Simulation summary

compound & symmetry & system & lab value & functional & remark & result \\
\hline
In6NSb2PAs2 & Cm & biaxially strained by +1.2% in the (001) plane & - & r²SCAN & - & lattice constant a 16.14 Å; lattice constant b 4.293 Å; lattice constant c 9.999 Å; density 5.621 g/cm³; mean distance to the nearest neighbour 2.519 Å; shortest distance from Sb to its first shell of neighbours 2.755 Å \\
Mg4HgS5 & R-3m & - & - & PBEsol & - & median energy of the optical transitions 5.626 eV \\
Ca2Al2SiGeO8F2 & C2 & - & - & SevenNet-0+D3(BJ) (machine-learned potential) & - & shear modulus (Hill average) 56.42 GPa; Young's modulus (Hill average) 145.5 GPa; Poisson's ratio (Hill average) 0.290; longitudinal speed of sound in a polycrystal 7.162 km/s; transverse speed of sound in a polycrystal 3.897 km/s; elastic Debye temperature 578.5 K \\
AgGaO2 & P3m1 & - & - & r²SCAN & doubtful & hole mass (harmonic mean over directions) 2.683 m_e \\
UCoGa5 & P4/mmm & - & a = 4.236, c = 6.728 Å, density = 8.88 g/cm³ (HoGa5Co type, single crystal, X-ray density, X-ray diffraction) & r²SCAN & - & lattice constant a 4.202 Å; lattice constant c 6.628 Å; density 9.160 g/cm³; mean distance to the nearest neighbour 2.592 Å \\
Co2CuAl4 & R-3m & - & - & PBEsol+DMFT & - & largest lasting moment of a d shell in the paramagnet 0.081 μB; largest instantaneous moment of a d shell 1.297 μB; mass enhancement of the quasiparticles 1.222 \\
Ba3RhC3N3 & P63/m & +0.8% uniaxial deformation along [11-20] & - & PBEsol & - & hole mass (harmonic mean over directions) 1.315 m_e; energy relative to the unstrained cell 0.212 meV/atom; uniaxial stress, positive in tension 0.509 GPa \\
KNaCdSnS4 & C2 & - & - & PBEsol & doubtful: the cells may differ in a second way, such as a distortion that only some of them made, so their differences needn't come from the stated change & energy relative to the I-4 order with 100% unlike pairs 64.72 meV/atom \\
TaVSe5 & P-1 & - & - & MVS & - & density of states within about 0.4 eV of the Fermi level 0.522 states/eV per atom \\
Mn5Fe2Co7 & P4/mmm & - & - & PET-OMat-S (machine-learned potential) & - & shear modulus (Hill average) 92.09 GPa; Young's modulus (Hill average) 232.6 GPa; elastic constant C11 250.3 GPa; elastic constant C12 120.9 GPa; elastic constant C13 119.8 GPa; elastic constant C33 247.6 GPa \\
C12H24N2S2 & P-1 & at 1.5 GPa & - & evGW0@r2SCAN & - & calculated smallest direct gap 4.650 eV \\
La2FeIr4Sn3 & P-4m2 & - & - & r²SCAN & - & formation energy -0.6 eV/atom \\